Calculated properties

PoGa2S4 [I4/m] was studied in PBEsol (remark: without LO-TO splitting), where its highest optical phonon frequency at Γ equals 393 1/cm.

Nb3MoO6 [R3] was studied in PET-OMat-S (machine-learned potential) (remark: without LO-TO splitting), where its highest optical phonon frequency at Γ equals 573 1/cm.

Ti2VAlC2 [P3m1] was studied in MACE-MPA-0 (machine-learned potential) (remark: without LO-TO splitting), where its highest optical phonon frequency at Γ equals 658 1/cm.

trigonal N6NbRu2Zr3 [P3m1] was studied in PBEsol (remark: without LO-TO splitting), where its highest optical phonon frequency at Γ equals 621 1/cm.

Within PBEsol, trigonal Ca2F6Mg [P-31m] (ε_[0001] = -3%, uniaxial) (remark: without LO-TO splitting) is found to have a highest optical phonon frequency at Γ of 429 1/cm.

tetragonal AgKSe [P4/nmm] (applied [001]–[110] shear of +3.6%) was studied in r2SCAN (remark: without LO-TO splitting), where its highest optical phonon frequency at Γ equals 147 1/cm.

Within HSE12, tetragonal Ge2LaNi2 [I4/mmm] (remark: without LO-TO splitting) is found to have a highest optical phonon frequency at Γ of 235 1/cm.

tetragonal AsO5Ta [P4/nmm] (ε_[110] = -3.6%, uniaxial) was studied in r2SCAN (remark: without LO-TO splitting), where its highest optical phonon frequency at Γ equals 1038 1/cm.

Within PBEsol, W7Ag [C2/m] (remark: without LO-TO splitting) is found to have a highest optical phonon frequency at Γ of 236 1/cm.

Within HSE06, tetragonal Pb3S4Sn [P4/mmm] (remark: without LO-TO splitting) is found to have a highest optical phonon frequency at Γ of 227 1/cm.

In the lab, unstrained BaO3Ru (9-layer polytype, R-3m) shows a highest zone-centre phonon of 625 cm⁻¹ (single crystal, 300 K, Raman scattering). 9R-BaO3Ru (applied [1-100]–[11-20] shear of +3.6%) was studied in PET-OMat-S (machine-learned potential) (remark: without LO-TO splitting), where its highest optical phonon frequency at Γ equals 603 1/cm.

monoclinic CoPt3 [C2/m] ((001) biaxial strain, ε = +3.6%) was studied in PBEsol (remark: without LO-TO splitting), where its highest optical phonon frequency at Γ equals 203 1/cm.

Within r2SCAN, tetragonal AuK5O2Se [P4/mmm] (remark: without LO-TO splitting) is found to have a highest optical phonon frequency at Γ of 606 1/cm.

hexagonal PtRu7 [P-6m2] was studied in PET-OMAD-S (machine-learned potential) (remark: without LO-TO splitting), where its highest optical phonon frequency at Γ equals 262 1/cm.

rhombohedral AuNi4 [R-3m] (P = 2 GPa) was studied in PBEsol (remark: without LO-TO splitting), where its highest optical phonon frequency at Γ equals 299 1/cm.

When InN (F-43m) is measured, the highest zone-centre phonon is 457 cm⁻¹ (film, Raman scattering). Within r2SCAN, zinc-blende InN (remark: without LO-TO splitting) is found to have a highest optical phonon frequency at Γ of 458 1/cm.

tetragonal NbPtRh2 [P4/mmm] was studied in PET-MAD-S 1.6 (machine-learned potential) (remark: without LO-TO splitting), where its highest optical phonon frequency at Γ equals 209 1/cm.

Within N12, tetragonal ordered Hg0.5Zn0.5Te [I-42d] (remark: without LO-TO splitting) is found to have a highest optical phonon frequency at Γ of 176 1/cm.

tetragonal GeHf2 [I4/mcm] (ε_[110] = -1%, uniaxial) was studied in r2SCAN (remark: without LO-TO splitting), where its highest optical phonon frequency at Γ equals 251 1/cm.

Within PBEsol, tetragonal Au5ScSi [P4/mmm] (remark: without LO-TO splitting) is found to have a highest optical phonon frequency at Γ of 259 1/cm.

monoclinic AlAuCsF6 [C2] was studied in SevenNet-0 (machine-learned potential) (remark: without LO-TO splitting), where its highest optical phonon frequency at Γ equals 588 1/cm.

Within r2SCAN, rhombohedral Cd4SSe4Sn [R3m] (at the lattice parameters of Pb4SnSSe4) (remark: without LO-TO splitting) is found to have a highest optical phonon frequency at Γ of 208 1/cm.

tetragonal Ga2PdSrZn [I-4m2] was studied in HSE06 (remark: without LO-TO splitting), where its highest optical phonon frequency at Γ equals 195 1/cm.

Within PET-MAD-S 1.6 (machine-learned potential), Au2B2STe2Se [C2] (remark: without LO-TO splitting) is found to have a highest optical phonon frequency at Γ of 628 1/cm.

Within PBEsol, A15 PtTa3 (remark: without LO-TO splitting) is found to have a highest optical phonon frequency at Γ of 233 1/cm.

Within PBEsol, tetragonal Al2BaMg6 [P4/mmm] (remark: without LO-TO splitting) is found to have a highest optical phonon frequency at Γ of 295 1/cm.

Within PBEsol, hexagonal PdSn [P63/mmc] (at the lattice parameters of AuSn) (remark: without LO-TO splitting) is found to have a highest optical phonon frequency at Γ of 187 1/cm.

orthorhombic PtSi [Pnma] ((100) biaxial strain, ε∥ = +3%, ε⊥ = 0) was studied in SevenNet-l3i5 (machine-learned potential) (remark: without LO-TO splitting), where its highest optical phonon frequency at Γ equals 362 1/cm.

Within PET-OMat-S (machine-learned potential), Sc3NiAu2 [P4/mmm] (remark: without LO-TO splitting) is found to have a highest optical phonon frequency at Γ of 245 1/cm.

tetragonal CdLiRbSe2 [I-4m2] was studied in PBEsol (remark: without LO-TO splitting), where its highest optical phonon frequency at Γ equals 310 1/cm.

tetragonal AgLa5 [P4/mmm] ((110) biaxial strain, ε = +1%) was studied in r2SCAN (remark: without LO-TO splitting), where its highest optical phonon frequency at Γ equals 94 1/cm.

hexagonal Ga2Zr [P6/mmm] (applied [0001]–[11-20] shear of +3%) was studied in SOGGA (remark: without LO-TO splitting), where its highest optical phonon frequency at Γ equals 303 1/cm.